Computed values

| crystal | symmetry | case | functional | remark | result | lab value |
|---|---|---|---|---|---|---|
| SmPd2Al3 | P6/mmm, no. 191 | - | HSEsol | - | ΔH_f -1.00 eV per atom | - |
| α-Cd3As2 | I41/acd, no. 142 | - | PET-OMATPES (a learned potential that was trained on r²SCAN), at its own relaxed structure and not DFT's | - | ΔH_f -0.18 eV per atom | formation enthalpy -41.84 kJ/mol (tetragonal, 298 K) |
| scheelite SrWO4 | - | - | PBE+D3 | without LO-TO splitting | top zone-centre optical mode 906 cm⁻¹ | highest zone-centre phonon 921 cm⁻¹ (room-temperature Raman scattering) |
| Bi7O5F11 | C2, no. 5 | - | r²SCAN | - | ΔH_f -2.19 eV per atom | - |
| skutterudite IrAs3 | - | - | HSE06+D3 | - | theoretical smallest direct band-gap energy E_g,dir 1.02 eV | - |
| Ru2VGe | Fm-3m | - | r²SCAN+D4 | - | V spin moment 1.04 μB | - |
| Os | P63/mmc, no. 194 | - | r²SCAN+D3 | - | longitudinal sound speed 6.02 km/s; transverse sound speed c_T 3.56 km/s; Debye temperature T_D 488 K | longitudinal speed of sound 5750 m/s (polycrystal, 293 K), transverse speed of sound 3340 m/s, or 3.34 km/s (hcp), Debye temperature 500 K (compiled low-temperature limit) |
| RbTbSe2 | R-3m, no. 166 | cell and ions relaxed in r2SCAN+rVV10 | G0W0@HSE06 | 4f levels left out | theoretical smallest direct band-gap energy E_g,dir 4.47 eV | - |
| Na2SrGeS4 | R3c, no. 161 | - | r²SCAN | - | volume per atom 23.3 Å^3/atom | volume 23.15 Å³/atom (296 K, diffraction) |
| 2H-WSe2 | P63/mmc, no. 194 | cell and ions relaxed in r2SCAN+rVV10 | r²SCAN0 | - | theoretical smallest direct band-gap energy E_g,dir 2.61 eV | smallest direct gap 1.73 eV (2H) |
| cubic BaZrO3 | Pm-3m, no. 221 | - | r²SCAN | the highest polar mode's | TO(Γ) frequency 495 cm⁻¹ | - |
| B1 LiBr | - | r2SCAN-optimized structure | r²SCAN with independent particles and HSE06's gap, at long wavelengths | - | n 1.82; birefringence Δn 0.000 | refractive index 1.781 (cubic, at 750 nm) |
| BeTe | F-43m | on the r2SCAN structure | r²SCAN with independent particles and HSE06's gap, where absorption reaches 1 per μm | by direct transitions alone, 1.79 eV above the indirect gap | theoretical E_g,opt 4.48 eV | band gap 2.8 eV (zinc blende, 300 K, indirect, optical reflection) |
| Na3WO4Cl | P4/nmm, no. 129 | - | optB88-vdW | - | theoretical band-gap energy 4.63 eV | - |
| rock-salt NaF | Fm-3m, no. 225 | - | r²SCAN0 | - | theoretical band-gap energy 10.05 eV | band gap 11.5 eV |
| delafossite AgInO2 | - | - | B3LYP | - | length of lattice vector a 3.338 Å; c-axis lattice parameter 19.066 Å | a = 3.277, c = 18.887 Å (3-layer polytype, powder XRD) |
| L12 Mn3Ir | Pm-3m | - | OFR2 | - | Mn spin moment 2.83 μB | ordered moment 2.6 μB (L12 (AuCu3 type), for Mn) |
| VCl3 | R-3, no. 148 | - | optB86b-vdW | - | magnetic moment per atom 0.50 μ_B/atom | - |
| hexagonal close-packed Tc | - | - | r²SCAN0 | - | length of lattice vector a 2.713 Å; c-axis lattice parameter 4.335 Å | a = 2.735, c = 4.388 Å (hcp, 99Tc isotope) |
| orthorhombic LaScO3 | Pnma, no. 62 | - | PBE | - | ΔH_f -3.51 eV per atom | - |
| zircon-type LuPO4 | I41/amd | - | HSE06 | - | length of lattice vector a 6.827 Å; c-axis lattice parameter 5.952 Å | a = 6.798, c = 5.961 Å (zircon) |
| cubic Lu2O3 | - | - | LDA | - | effective isotropic shear modulus μ 75.6 GPa; Young's modulus (isotropic average) 198 GPa; Poisson's ratio of a randomly oriented polycrystal 0.310; elastic tensor component C11 258 GPa; elastic tensor component C12 132 GPa; elastic tensor component C13 132 GPa | shear modulus 69.31 GPa (Mn2O3 type, polycrystal, 293 K, 96% dense, resonance), Young's modulus 200 GPa (ceramic), Poisson's ratio 0.287 (Mn2O3 type, polycrystal, 293 K, 96% dense, resonance) |
| delafossite LaCuO2 | - | - | PBE | - | volume per atom 18.4 Å^3/atom | volume 18.10 Å³/atom (diffraction) |
| Co2FeSi | Fm-3m | - | vdW-DF3-opt2 | - | volume per atom 10.9 Å^3/atom | - |